Computed values

When hcp osmium (at a pressure of 3 GPa) is calculated with GGA-PBEsol, the elastic constant C13 is 245.8 GPa, the elastic constant C33 is 916.5 GPa, the elastic constant C44 is 282.3 GPa, the Poisson's ratio (Hill average) is 0.235, the longitudinal speed of sound in a polycrystal is 6.039 km/s and the transverse speed of sound in a polycrystal is 3.556 km/s. In the lab, Os (P63/mmc) at ambient pressure shows a C13 of 217.8 GPa (single crystal, 300 K), a C33 of 819.9 GPa (single crystal, 300 K), a C44 of 270 GPa (single crystal), a Poisson's ratio of 0.24 (293 K) and a longitudinal speed of sound of 5750 m/s (polycrystal, 293 K). In the lab, Os (hcp, P63/mmc) at ambient pressure shows a transverse speed of sound of 3340 m/s, or 3.34 km/s. We ran GGA-PBEsol on Al₂AsSb (space group P4̄m2) and found that its elastic constant C13 is 46.24 GPa, its elastic constant C33 is 92.46 GPa, its elastic constant C44 is 42.68 GPa, its Poisson's ratio (Hill average) is 0.270, its Vickers hardness (empirical estimate) is 5.068 GPa and its longitudinal speed of sound in a polycrystal is 5.147 km/s. We ran GGA-PBEsol on L10 HgPd and found that its elastic constant C13 is 136.8 GPa, its elastic constant C33 is 168.7 GPa, its elastic constant C44 is 62.42 GPa, its Poisson's ratio (Hill average) is 0.381, its longitudinal speed of sound in a polycrystal is 3.631 km/s and its transverse speed of sound in a polycrystal is 1.592 km/s. We ran GGA-PBEsol on ZnMgSe₂ (space group R3m) and found that its elastic constant C13 is 35.93 GPa, its elastic constant C33 is 97.29 GPa, its elastic constant C44 is 15.92 GPa, its Poisson's ratio (Hill average) is 0.339, its longitudinal speed of sound in a polycrystal is 4.395 km/s and its transverse speed of sound in a polycrystal is 2.168 km/s. When HfZrCN (space group P4/mmm) is calculated with r²SCAN, the elastic constant C13 is 108.8 GPa, the elastic constant C33 is 565.9 GPa, the elastic constant C44 is 183.2 GPa, the Drude plasma energy (mean over directions) is 6.346 eV, the Drude plasma energy (in the basal plane) is 6.211 eV and the Drude plasma energy (along c) is 6.609 eV. We ran GGA-PBEsol on rutile tin dioxide (at a pressure of 6 GPa) and found that its elastic constant C13 is 169.0 GPa, its elastic constant C33 is 437.8 GPa, its elastic constant C44 is 93.22 GPa and its Poisson's ratio (Hill average) is 0.334. In the lab, SnO2 (P42/mnm) at ambient pressure shows a C13 of 155.5 GPa (single crystal), a C33 of 449 GPa (single crystal, ultrasonic pulse superposition), a C44 of 103.7 GPa (single crystal) and a Poisson's ratio of 0.29 (single crystal, Voigt-Reuss-Hill average of ultrasonic elastic constants). We ran GGA-PBEsol on RhIrAl2 (space group P4/mmm) and found that its elastic constant C13 is 180.0 GPa, its elastic constant C33 is 326.7 GPa, its elastic constant C44 is 129.2 GPa, its Drude plasma energy (mean over directions) is 4.531 eV, its Drude plasma energy (in the basal plane) is 4.570 eV and its Drude plasma energy (along c) is 4.453 eV. When wurtzite zinc sulfide (space group P6₃mc) (at a pressure of 7.5 GPa) is calculated with GGA-PBEsol, the elastic constant C13 is 78.65 GPa, the elastic constant C33 is 186.3 GPa, the elastic constant C44 is 26.13 GPa, the Poisson's ratio (Hill average) is 0.368, the longitudinal speed of sound in a polycrystal is 5.803 km/s and the transverse speed of sound in a polycrystal is 2.649 km/s. When ZnS (F-43m) at ambient pressure is measured, the transverse speed of sound is 2.776 km/s (295 K, Voigt-Reuss-Hill average of measured elastic constants). When ZnS (P63mc) at ambient pressure is measured, the C13 is 50.9 GPa, the C33 is 140 GPa (single crystal, ultrasonic), the C44 is 28.6 GPa and the Poisson's ratio is 0.31 (single crystal). When ZnS (sphalerite, F-43m) at ambient pressure is measured, the longitudinal speed of sound is 5.38 km/s.